Computed values

| formula | symmetry | lab value | theory | result |
|---|---|---|---|---|
| NaNiAlO4 | P2/m | - | r²SCAN+rVV10 | heat of formation -2.0 eV/atom |
| Li5Cu9Al2Si4 | P3m1 | - | DFT (r2SCAN) | calculated energy gap 0.0 eV |
| ReBeB | Pnma | - | DFT (r2SCAN) | elastic shear modulus 201.2 GPa; Young modulus 495 GPa |
| Cs2CeI4Cl2 | I4/mmm | - | r²SCAN+rVV10 | heat of formation -1.9 eV/atom |
| TlAgTe2 | I-42d | - | hybrid DFT (HSE06) | calculated minimum direct band gap 0.07 eV |
| BaRu2Sn2 | Fddd | - | DFT (r2SCAN) | heat of formation -0.3 eV/atom |
| Sr2CrCl6 | P-1 | - | r²SCAN+rVV10 | net magnetic moment μ 0.0 μB/atom |
| Cs2NiGaO4 | I-4 | - | r²SCAN+U | heat of formation -1.6 eV/atom |
| Ba4ZrSnO8 | Cmmm | - | DFT (r2SCAN) | calculated energy gap 4.0 eV |
| PtAlSn | F-43m | - | DFT (r2SCAN) | mean atomic volume 20 A^3/atom |
| GdAcO3 | Pnma | - | DFT (r2SCAN) | elastic shear modulus 60 GPa; Young modulus 156 GPa |
| Sr9P5N12 | P-1 | - | hybrid DFT (HSE06) | net magnetic moment μ 0.0 μB/atom |
| β-MnSe | - | volume 24.64 Å³/atom (diffraction) | DFT-PBE | mean atomic volume 24 A^3/atom |
| BaNiSb2 | Pmma | - | DFT (r2SCAN) | heat of formation -0.6 eV/atom |
| Cs4NiO2Br3 | C2/m | - | r²SCAN+U | maximum atomic magnetic moment μ_max 0.79 μB; μ_0M_s 0.00 T; ferromagnetic stabilization energy relative to the lowest competing magnetic order -1 meV per magnetic atom |
| K2InH2(BH4) | P2_1/c | - | r²SCANh | mean atomic volume 17 A^3/atom |